Calculated properties

[vdW-DF-cx] Ni3P [I-4]: volume per atom = 10.7 Å3/atom [experimental value: volume 10.98 Å³/atom (diffraction)]
[revPBE] niobium(V) bromide (NbBr5) [P-1] (remark: it relaxed far from the starting structure): volume per atom = 65.5 Å3/atom [experimental value: volume 30.28 Å³/atom (215 K, diffraction)]
[rVV10] aluminum oxide chloride (AlOCl) [Pmmn]: volume per atom = 15.1 Å3/atom [experimental value: volume 16.71 Å³/atom (diffraction)]
[DFT-HSE06] CdCl2-type cobalt dichloride [R-3m]: volume per atom = 24.5 Å3/atom [experimental value: volume 21.09 Å³/atom (diffraction)]
[DFT-PBEsol] praseodymium hexaboride (PrB6) [Pm-3m]: volume per atom = 10.0 Å3/atom [experimental value: volume 10.00 Å³/atom (diffraction)]
[DFT-r2SCAN] BaEr2CuO5 [Pnma]: volume per atom = 13.3 Å3/atom [experimental value: volume 13.53 Å³/atom (diffraction)]
[PBE+D3] TlPbI3 [Cmcm] (remark: D3 may have made this false): volume per atom = 42.3 Å3/atom [experimental value: volume 40.81 Å³/atom (diffraction)]
[r²SCAN-L] rhombohedral Bi2Se3 [R-3m]: volume per atom = 30.3 Å3/atom [experimental value: volume 28.38 Å³/atom (diffraction)]
[PBE0] RbBO2 [R-3c]: volume per atom = 16.6 Å3/atom [experimental value: volume 16.12 Å³/atom (293 K, diffraction)]
[RPBE] hexagonal close-packed yttrium: volume per atom = 34.1 Å3/atom [experimental value: volume 33.79 Å³/atom (diffraction)]
[HSE06+D3] tetratitanium heptaoxide (Ti4O7) [P-1]: volume per atom = 10.4 Å3/atom [experimental value: volume 10.59 Å³/atom (diffraction)]
[AM05] CsSCN [Pnma]: volume per atom = 28.4 Å3/atom [experimental value: volume 26.31 Å³/atom (diffraction)]
[rev-vdW-DF2] orthorhombic gadolinium ferrite: volume per atom = 11.5 Å3/atom [experimental value: volume 11.50 Å³/atom (diffraction)]
[DFT-HSE06] 3R-zirconium(II) chloride [R3m]: volume per atom = 24.6 Å3/atom [experimental value: volume 21.33 Å³/atom (diffraction)]
[HSEsol] RbTbSe2 [R-3m]: volume per atom = 29.9 Å3/atom [experimental value: volume 30.37 Å³/atom (153 K, diffraction)]
[DFT-HSE06] Co2VGa [Fm-3m]: volume per atom = 12.4 Å3/atom [experimental value: volume 12.08 Å³/atom (diffraction)]
[LAK] Na2Ga2GeS6 [Fdd2]: volume per atom = 24.1 Å3/atom [experimental value: volume 23.31 Å³/atom (293 K, diffraction)]
[RPBE] monoclinic CuO [C2/c]: volume per atom = 11.6 Å3/atom [experimental value: volume 10.13 Å³/atom (diffraction)]
[optB88-vdW] L12 Zr3Al: volume per atom = 20.9 Å3/atom [experimental value: volume 21.18 Å³/atom (diffraction)]
[SCAN] ω-tungsten diboride: volume per atom = 9.0 Å3/atom [experimental value: volume 8.91 Å³/atom (diffraction)]
[vdW-DF-cx] Li2EuGeS4 [I-42m]: volume per atom = 19.9 Å3/atom
[r²SCAN+D4] alpha-titanium: volume per atom = 17.2 Å3/atom [experimental value: volume 17.66 Å³/atom (diffraction)]
[PBE+D3] AlB2-type vanadium diboride: volume per atom = 7.6 Å3/atom [experimental value: volume 7.93 Å³/atom (295 K, diffraction)]
[SCAN] Cs2HgCl4 [Pnma]: volume per atom = 35.6 Å3/atom [experimental value: volume 35.76 Å³/atom (295 K, diffraction)]